Computed values

[MACE-MPA-0 (machine-learned potential)] orthorhombic Ti3NbO8 (No. 25): bulk modulus = 98 GPa
[PET-OMAD-S+D3(BJ) (machine-learned potential)] hexagonal Ga3AlB4N4P4 (No. 187): bulk modulus = 108 GPa
[PET-OMat-S (machine-learned potential)] C15 Al2Sr: bulk modulus = 48 GPa
[MACE-MPA-0 (machine-learned potential)] monoclinic ScLaO3 (No. 11): bulk modulus = 96 GPa
[SevenNet-0 (machine-learned potential)] cubic ordered Cd0.75Zn0.25S (No. 215): bulk modulus = 56 GPa
[MACE-MPA-0 (machine-learned potential)] rocksalt AlN: bulk modulus = 249 GPa; vs experiment: bulk modulus = 295 GPa (powder, diamond anvil cell equation of state)
[EAM (force field)] hexagonal CuNiPt2 (No. 187): bulk modulus = 191 GPa
[PET-OMAD-S (machine-learned potential)] monoclinic TaAl2SbO8 (No. 3): bulk modulus = 207 GPa